Calculated properties

crystal  symmetry  system  experiment  functional  remark  result
cubic V2FeSi  Fm-3m  -  -  PBEsol  not the ground state  volume per atom 12.2 Å³ per atom
tetragonal EuGaAl3  I-4m2  +2% biaxial strain in the (001) plane, other dimensions held  -  SevenNet-l3i5 (machine-learned potential)  -  E(ε) − E(0) 5.462 meV per atom; mean in-plane stress σ∥ (positive = tensile) 1.947 GPa
cubic CsKAgBiBr6  F-43m  +2.25% biaxial strain in the (110) plane  -  PBEsol  -  harmonic average of the effective mass of holes over crystal directions 0.340 m₀; E(ε) − E(0) 3.576 meV per atom; mean in-plane stress σ∥ (positive = tensile) 0.739 GPa
orthorhombic silica  Fddd  -  SiO2 (P3121): volume = 12.56 Å³/atom (diffraction)  rigid-ion Morse (force field)  -  volume per atom 13.8 Å³ per atom
rhombohedral MoSTe  R3m  +1.2% biaxial strain in the (0001) plane  -  vdW-DF-cx  without LO-TO splitting  highest phonon wavenumber at q = 0 (without LO–TO splitting) 403 cm⁻¹
orthorhombic FeMnPdNi  Pmmm  +1% uniaxial strain along [010]  -  PBE  -  longest Mn–neighbour distance in the first coordination sphere 2.694 Å; average lateral strain -0.357 %
Bi2Sc2Se3Te3  Cm  at 6 GPa  -  PBE+D3(BJ)  -  volume per atom 23.9 Å³ per atom
trigonal HfSi7C8  P3m1  -  -  MACE-MPA-0 (machine-learned potential)  -  volume per atom 11.3 Å³ per atom
Li2PNbS6  R3  -  -  optB88-vdW  -  calculated bandgap energy 0.65 eV
orthorhombic Cu6GaBi  Pmm2  -  -  PBE+D3  doubtful: it includes the strain energy of another functional's geometry  formation energy from the elements 0.04 eV/atom
BiSbSe3  -  nanosheet  -  PBE  -  electron affinity χ 5.01 eV
CsLiMoO4  F-43m  -  optical gap = 4.2 eV (single crystal, optical absorption edge)  GW (G₀W₀@PBE)  -  calculated bandgap energy 6.33 eV